{"compound": "Hf3 Rh2 Ta1", "space_group": "P4/mmm", "method": "rev-vdW-DF2", "V/N [Å³/atom]": 17.9}
{"compound": "O5 Sn2 Zn3", "space_group": "R3m", "method": "SevenNet-0 (machine-learned potential)", "enthalpy of formation [eV atom⁻¹]": -1.23}
{"compound": "B2 Co2 Ta1", "space_group": "I4/mmm", "system": "-1.5% equibiaxial strain in (110)", "method": "SevenNet-l3i5 (machine-learned potential)", "E_strain [meV per atom]": 7.140, "mean in-plane normal stress in the tension-positive convention [GPa]": -7.938}
{"compound": "Ca1 O6 Sn1 W1", "space_group": "P312", "method": "PBEsol", "remark": "without LO-TO splitting", "highest-frequency Γ mode without LO–TO splitting [cm-1]": 764}
{"compound": "Hf1 Se2 Sn1 Te2", "space_group": "Pm", "method": "HSE06+D3(BJ)", "density of electronic states g(E) within roughly 0.2 eV on either side of the Fermi level [states/eV per atom]": 0.163}
{"compound": "wurtzite BP", "space_group": "P63mc", "method": "HSE06", "V/N [Å³/atom]": 11.6, "measured": "BP (F-43m): volume = 11.68 Å³/atom (diffraction)"}
{"compound": "Cd1 N1 S3", "space_group": "R3̄", "method": "rVV10", "density of electronic states g(E) within roughly 0.4 eV on either side of the Fermi level [states/eV per atom]": 0.183, "Voigt–Reuss–Hill shear modulus [GPa]": 15.51, "Hill-averaged Young's modulus [GPa]": 41.33, "elastic stiffness c11 [GPa]": 94.77, "elastic stiffness c12 [GPa]": 38.88, "elastic stiffness c13 [GPa]": 23.63}
{"compound": "B2CTe", "space_group": "I-42d", "method": "r2SCAN", "electron effective mass [m0]": 0.26}
{"compound": "tetragonal hafnium oxide", "system": "-3.6% equibiaxial strain in (001)", "method": "PBEsol", "remark": "doubtful: two programs disagree under PBEsol", "average κL at room temperature [W m⁻¹ K⁻¹]": 9.026, "κph(300 K) perpendicular to the c axis [W m⁻¹ K⁻¹]": 10.43, "average κL at room temperature (isotopically pure) [W m⁻¹ K⁻¹]": 9.043, "measured": "unstrained HfO2 (monoclinic, P21/c): thermal conductivity = 1.14 W/(m K); unstrained HfO2 (phase not stated): thermal conductivity = 1.7 W/(m K) (typical insulator ceramic)"}
{"compound": "Al1 B2 P3", "space_group": "P3m1", "system": "under uniaxial strain of -0.75% in the [0001] direction", "method": "PBEsol", "E_strain [meV per atom]": 0.777, "uniaxial stress (+ tensile, − compressive) [GPa]": -2.319}
{"compound": "Ca2 F1 P1", "space_group": "Pmmn", "system": "+3% equibiaxial strain in (001)", "method": "r2SCAN+D3(BJ)", "E_strain [meV per atom]": 12.30, "mean in-plane normal stress in the tension-positive convention [GPa]": 2.967}
{"compound": "chalcopyrite copper gallium sulfide", "system": "under uniaxial strain of -3% in the [110] direction", "method": "LDA", "remark": "without LO-TO splitting", "highest-frequency Γ mode without LO–TO splitting [cm-1]": 378, "measured": "unstrained CuGaS2 (chalcopyrite, I-42d): highest zone-centre phonon = 372 cm⁻¹ (Raman spectroscopy)"}
{"compound": "Ga1 Mg1 Pd1", "space_group": "P6̄m2", "method": "r2SCAN", "density of electronic states g(E) within roughly 0.2 eV on either side of the Fermi level [states/eV per atom]": 0.262, "⟨vF⟩ [10⁵ m/s]": 9.564, "Drude plasma energy ħω_p averaged over directions [eV]": 6.505, "basal-plane Drude plasma energy ħω_p [eV]": 7.187, "intraband plasma frequency ωp (E ∥ c) [eV]": 4.862, "⟨ρλ⟩ (orientational average) [10⁻¹⁶ Ω m²]": 12.21}
{"compound": "Au3 Cu3 In2 Pd3 Sn1", "space_group": "P1̄", "method": "SG4", "density of electronic states g(E) within roughly 0.4 eV on either side of the Fermi level [states/eV per atom]": 0.373, "PdAuCuIn–PdAuCuSn mixing energy (Pmmm endmembers as reference) [meV per atom]": -0.653}
{"compound": "Ti2Se", "space_group": "P63/mmc", "system": "on the lattice of Hf2Se", "method": "PBEsol", "remark": "without LO-TO splitting", "highest-frequency Γ mode without LO–TO splitting [cm-1]": 230}
{"compound": "In2Si2O7", "space_group": "C2/m", "system": "+1% uniaxial strain along [001]", "method": "HSE06", "frequency of the lowest Γ-point optical mode (negative values denote imaginary frequencies) [cm-1]": 110.4}